DFT results

Task: estimate the GGA-PBE result for FeLuO3 [P6_3cm] (-0.8% uniaxial strain parallel to [0001]).
Answer: volume per atom 12 Å3/atom
In experiments on unstrained FeLuO3 (Pnma), the volume is 10.94 Å³/atom (diffraction).

Task: estimate the GGA-PBEsol result for BaO9Sn3Sr2 [P4/mmm] (biaxial ε∥ = +3%, (001) plane).
Answer: lattice parameter a 4.207 angstrom, c-axis lattice parameter 12.07 angstrom, density 6.319 g/cc, average nearest-neighbor distance 2.225 angstrom, d_min(Sn–first shell) 1.999 angstrom and longest Sn–neighbour distance in the first coordination sphere 2.104 angstrom

Q: What does r²SCAN give for AlAs2Ga2P [Imm2] (+1.2% uniaxial strain parallel to [001])?
A: The calculated smallest direct gap is 1.547 eV.

Task: estimate the GGA-PBEsol result for RhCo [P3m1].
Answer: formation energy per atom 0.1 eV per atom

Q: What does GGA-PBEsol give for ordered Mg0.5Zn0.5O [Cm] (biaxial ε∥ = -3%, (001) plane)?
A: The conduction-band effective mass is 0.27 mₑ.

Task: estimate the GGA-PBE result for ordered In0.5Al0.5P0.5As0.5 [R3m] (remark: without LO-TO splitting).
Answer: highest Γ-point phonon frequency 365 cm⁻¹

Task: estimate the MACE-MPA-0 (machine-learned potential) result for AuCuSn8 [C222] (+1% uniaxial strain parallel to [100]).
Answer: ΔE vs. the undeformed cell 0.299 meV atom⁻¹ and stress along the uniaxial loading direction (positive for tension) 0.375 GPa

Task: estimate the r²SCAN result for ordered Ta0.5Nb0.5C [R-3m].
Answer: electronic density of states near the Fermi level (within about 0.4 eV) 0.322 states/eV per atom

Q: What does r²SCAN give for Cu2V4O11 [C2/m]?
A: The net magnetic moment μ is 0.0 Bohr magnetons per atom.

Task: estimate the optB88-vdW result for BaH2 [Pnma] (+1.2% uniaxial strain along [100]).
Answer: volume per atom 19 Å3/atom
When unstrained BaH2 (Pnma) is measured, the volume is 18.54 Å³/atom (diffraction).

Task: estimate the MACE-MPA-0 (machine-learned potential) result for CuPt-ordered InGaSb2 [R3m].
Answer: volume per atom 33 Å3/atom

Q: What does GFN1-xTB (tight binding) give for CSi3 [R3m] (under uniaxial strain of -4.5% in the [1-100] direction, other dimensions fixed)?
A: The calculated band gap is 0.0 eV.

Q: What does EAM (force field) give for CoFe3Ni5Pt3 [Pmm2] (biaxial ε∥ = -2.25%, (001) plane)?
A: The volume per atom is 12 Å3/atom.

Task: estimate the GGA-PBEsol result for BFeNi [Fmmm] (biaxial ε∥ = -1%, (100) plane).
Answer: volume per atom 8 Å3/atom

Q: What does PET-OMat-S (machine-learned potential) give for GaNaSe2 [I-42d]?
A: The Voigt–Reuss–Hill shear modulus is 9.64 GPa, the isotropic Young's modulus in the Voigt–Reuss–Hill (VRH) scheme is 25.88 GPa, the C11 is 55.02 GPa, the C12 is 21.09 GPa, the C13 is 24.70 GPa and the C33 is 24.12 GPa.

Q: What does r2SCAN+rVV10+SOC give for 2H-WSe2 [P63/mmc]?
A: The volume per atom is 21 Å3/atom.
Experiment gives it a volume of 20.15 Å³/atom (diffraction).